Calculated properties

| crystal | symmetry | system | method | remark | result | measured |
|---|---|---|---|---|---|---|
| rhombohedral PbBaF6 | R-3m, no. 166 | F-site O, x_O = 2.08% | r2SCAN | - | net magnetic moment of the simulation cell (spin only) 1 Bohr magnetons; highest spin magnetic moment among all atomic sites 0.904 Bohr magnetons | - |
| tetragonal Au2Pd2V | I4/mmm, no. 139 | (1 1 0) face, thickness t = 7.8 Å | MS-B86bl | - | work function 4.77 eV | - |
| LaAuAs | P3m1 | (11-20) surface, 6.6 Å film | PBEsol | - | average nearest-neighbor distance 2.752 Å; separation of the film's two opposite outermost atomic planes 4.555 Å; shortest interatomic distance 2.542 Å | - |
| MgF2 | - | thin film exposing the (110) face, ~10 Å thick, outermost F replaced by Cl | HSE06 | - | computed min. direct gap 4.213 eV | - |
| YScAgHg3 | P1 | - | PBEsol | - | computed energy band gap 0.00 eV | - |
| monoclinic Nb2SnO6 | C2/c, no. 15 | - | HISS | - | computed largest energy gap near the Fermi level 2.934 eV; computed HOMO-LUMO gap 2.934 eV | band gap = 2.4 eV |
| monoclinic ordered SnS1.6Se0.4 | C2/m, no. 12 | ultrathin sheet, 2 layers thick | HSE06+D3(BJ) | - | ionization potential (IP) 6.76 eV | - |
| cubic Al2La6O | Fm-3m, no. 225 | neutral La vacancy, 36-atom supercell, referenced to the pure elements | r²SCAN+D3(BJ) | doubtful: it includes the strain energy of another functional's geometry | formation energy E_f 1.35 eV | - |